TaVO4 (space group P-421m) by DFT (PBEsol) => density 7.548 g/cm^3, nearest-neighbor distance averaged over all atoms 1.968 Å, cell length a 4.677 Å, unit cell dimension c 5.951 Å, mean distance between the vanadium site and the 6 closest atoms 1.987 Å
Ba<sub>2</sub>InSbTe<sub>5</sub> (space group Cmc2<sub>1</sub>, no. 36) by DFT (PBEsol) => density 6.032 g/cm^3, nearest-neighbor distance averaged over all atoms 2.985 Å, cell length a 4.553 Å, lattice constant b 20.27 Å, unit cell dimension c 13.71 Å, average distance from the Te site to its first coordination shell 2.953 Å [expt.: Ba2InSbTe5 (orthorhombic): density 6 g/cm³ (153 K, calculated from X-ray cell)]
RbMgLaMoO<sub>6</sub> (space group F-43m, no. 216) by DFT (PBE) => density 5.698 g/cm^3, nearest-neighbor distance averaged over all atoms 2.124 Å, cell length a 8.009 Å, mean distance between the rubidium site and the 12 closest atoms 2.832 Å
WNbS<sub>3</sub>Te (space group P3m1, no. 156) by PBE+D3(BJ) (remark: doubtful) => density 7.171 g/cm^3, unit cell dimension c 12.65 Å, mean distance between the niobium site and the 6 closest atoms 2.625 Å
wurtzite SiGe by DFT-LDA => density 3.998 g/cm^3, nearest-neighbor distance averaged over all atoms 2.382 Å, cell length a 3.881 Å, unit cell dimension c 6.412 Å, minimum Si–neighbor distance d<sub>min</sub> 2.382 Å
CuCr<sub>2</sub>S<sub>4</sub> (space group Fd-3m, no. 227), initial space group Fd-3m by DFT (PBE) => density 4.103 g/cm^3, nearest-neighbor distance averaged over all atoms 2.306 Å, cell length a 9.857 Å, minimum Cu–neighbor distance d<sub>min</sub> 2.274 Å [expt.: a = 9.82 Å (polycrystal, X-ray diffraction)]
Ti<sub>2</sub>V<sub>2</sub>Si<sub>3</sub>Pd (space group Pm, no. 6) by DFT (PBE) => density 5.458 g/cm^3, nearest-neighbor distance averaged over all atoms 2.473 Å, cell length a 5.139 Å, lattice constant b 3.625 Å, unit cell dimension c 6.350 Å, angle between the a and c axes of the conventional cell 93.25 deg
NbP (space group P-6m2, no. 187) by DFT (PBEsol) => density 6.608 g/cm^3, nearest-neighbor distance averaged over all atoms 2.523 Å, cell length a 3.291 Å, unit cell dimension c 3.319 Å, mean distance between the niobium site and the 6 closest atoms 2.523 Å [expt.: NbP (β, I41md): density 6.54 g/cm³ (X-ray)]
V<sub>3</sub>Se<sub>4</sub> (space group C2/m, no. 12), magnetic moments reversed on every other (010) plane by DFT (PBEsol) => density 6.515 g/cm^3, nearest-neighbor distance averaged over all atoms 2.455 Å
hexagonal close-packed Cs by DFT (PBEsol) => density 2.034 g/cm^3, nearest-neighbor distance averaged over all atoms 5.341 Å, cell length a 5.341 Å, unit cell dimension c 8.784 Å, minimum Cs–neighbor distance d<sub>min</sub> 5.341 Å [expt.: Cs (Im-3m): density 1.9 g/cm³ (at STP)]
MgCdGa<sub>4</sub>O<sub>8</sub> (space group F-43m, no. 216), biaxially strained by -1% in the (001) plane by DFT (PBE) => density 5.686 g/cm^3, nearest-neighbor distance averaged over all atoms 2.024 Å, d<sub>min</sub>(Mg–first shell) 2.032 Å, d<sub>max</sub> from Mg to its first coordination shell 2.032 Å, ε<sub>zz</sub> (z normal to the (001) plane) 1.320 %
L11 PtCu by DFT (r2SCAN) => density 15.73 g/cm^3, nearest-neighbor distance averaged over all atoms 2.644 Å, cell length a 2.724 Å, unit cell dimension c 12.75 Å, mean distance between the copper site and the 12 closest atoms 2.684 Å [expt.: a = 2.7, c = 12.9 Å (L1_1 (rhombohedral, ordered)); PtCu (hongshiite, R-3m): density 15.75 g/cm³]